With DFT (r2SCAN), we obtain for MnAl₂ (P4/mmm, #123) a volume of 16.4 Å³ per atom.
With DFT (r2SCAN), we obtain for MgV (Pmmn) (no spin) a volume of 19.2 Å³ per atom.
With DFT (r2SCAN), we obtain for Ba₂CaMnSe₄ (P4/mmm, #123) a volume of 31.2 Å³ per atom.
Experimentally, AlPS4 (P222) has a volume of 23.99 Å³/atom (diffraction). With r2SCAN+rVV10, we obtain for aluminum thiophosphate (AlPS₄) (P4̄2c, #112) a volume of 24.1 Å³ per atom.
Calculations on Hf₃In₂Ga (Pbcm, #57) with DFT (r2SCAN) yield a volume of 20.6 Å³ per atom.
With r2SCAN+rVV10, we obtain for IrMoO₅ (Cc, #9) a volume of 11.2 Å³ per atom.
Calculations on PdSi₃ (Cmcm, #63) (nonmagnetic calculation) with DFT (r2SCAN) yield a volume of 18.4 Å³ per atom.
In experiments on MoO3 (Pnma), the volume is 12.68 Å³/atom (293 K, diffraction). Calculations on MoO3 (I23) with r2SCAN+U yield a volume of 13.4 Å³ per atom.
Calculations on barium zirconium selenide (BaZrSe₃) (Pnma, #62) with r2SCANh yield a volume of 28.4 Å³ per atom.
With DFT (r2SCAN), we obtain for Pd2InF7 (P-1) a volume of 14.0 Å³ per atom.
With DFT (r2SCAN), we obtain for Nd2Fe3CoSi4 (C222) a volume of 16.2 Å³ per atom.
With DFT (r2SCAN), we obtain for Sr₂AuTl (Fm3̄m, #225) a volume of 30.4 Å³ per atom.
With DFT (r2SCAN), we obtain for LaGaTcO5 (Pbam) a volume of 12.5 Å³ per atom.
Calculations on CaMgBe₄P₄ (P2/m, #10) with DFT (r2SCAN) yield a volume of 15.2 Å³ per atom.
Calculations on Na₂CuSb (Cmcm, #63) with HSEsol yield a volume of 24.1 Å³ per atom.
In the lab, TiNi (P21/m) shows a volume of 13.70 Å³/atom (diffraction). With DFT (r2SCAN), we obtain for B33 nitinol (Cmcm, #63) a volume of 13.5 Å³ per atom.